Computed values

[GGA-PBEsol] NiAs-type baria, -2% biaxial strain in the (10-10) plane: minimum optical phonon frequency ω_min at the Γ point (imaginary modes negative) = 86.27 1/cm, lattice thermal conductivity (κxx + κyy + κzz)/3 at room temperature = 4.944 W/(m·K), lattice contribution to the thermal conductivity normal to the c axis at room temperature = 4.692 W/(m·K), c-axis phonon thermal conductivity κph at room temperature = 5.448 W/(m·K), average κL at room temperature (isotopically pure) = 4.957 W/(m·K); vs experimental value: unstrained BaO (Fm-3m): thermal conductivity 3 W/(m K) (300 K, experimental value quoted from Landolt-Börnstein), thermal conductivity 2.3 W/(m K) (300 K), thermal conductivity 3 W/(m K) (ceramic, 298 K)
[HISS] TaNb5S6 (P-31m), +3% biaxial strain in the (0001) plane (remark: doubtful): E_strain = 28.09 meV per atom
[GGA-PBEsol] tetragonal Au3Cu (I4/mmm, no. 139), +2.4% biaxial strain in the (100) plane: density of electronic states g(E) within roughly 0.2 eV on either side of the Fermi level = 0.269 states/eV per atom, Fermi-surface average of vF = 11.26 10⁵ m/s, E_strain = 1.422 meV per atom, ⟨σ∥⟩ (tension positive) = 0.814 GPa
[r2SCAN-L] NaLi2F3 (I4/mmm): average volume per atom = 10.3 A^3/atom
[HSE06+D3(BJ)] VWS3Se (P3m1): elastic constant C44 = 24.30 GPa, maximum local spin moment = 1.041 Bohr magnetons, Poisson's ratio (Voigt–Reuss–Hill average) = 0.214
[GGA-PBEsol] orthorhombic CrN2W (Pmm2, no. 25): average volume per atom = 9.0 A^3/atom
[GFN1-xTB (tight binding)] MoS3 (Imma): minimum optical phonon frequency ω_min at the Γ point (imaginary modes negative) = 75.58 1/cm
[r2SCAN+D3(BJ)] Zn2Cd3Te5 (I-4m2): calculated smallest valence-to-conduction band gap at the same k-point = 1.365 eV; vs experimental value: Zn0.40Cd0.60Te (alloy, F-43m): band gap 1.84 eV (film, 4.5 K, exciton photoluminescence plus binding energy)
[PET-MAD-S 1.6 (machine-learned potential)] tetragonal CuMgP (P4/nmm, no. 129): average volume per atom = 14.9 A^3/atom
[GGA-PBEsol] monoclinic Cd3PbS4 (Cm, no. 8) (remark: doubtful): harmonic mean of the directional hole effective masses = 0.776 m0
[rev-vdW-DF2] rhombohedral platinum(IV) selenide (R-3m, no. 166) (remark: without LO-TO splitting): highest-frequency Γ mode without LO–TO splitting = 224 1/cm
[MACE-MPA-0 (machine-learned potential)] orthorhombic Hg4MgSe4Te (Imm2, no. 44): minimum optical phonon frequency ω_min at the Γ point (imaginary modes negative) = 17.62 1/cm
[r2SCAN+rVV10] trigonal Mo2S6Sn (P-3m1, no. 164): minimum optical phonon frequency ω_min at the Γ point (imaginary modes negative) = 26.09 1/cm
[DSH] orthorhombic MgO3Zn2 (Immm, no. 71): calculated smallest valence-to-conduction band gap at the same k-point = 2.931 eV; vs experimental value: MgO3Zn2 (alloy, P63mc): band gap 3.99 eV (film, optical transmission)
[GGA-PBEsol] rhombohedral CuOSSc (R-3m, no. 166): formation enthalpy = -1.99 eV/atom
[SevenNet-l3i5 (machine-learned potential)] tetragonal FeRh2Sb (I4/mmm, no. 139): average volume per atom = 15.2 A^3/atom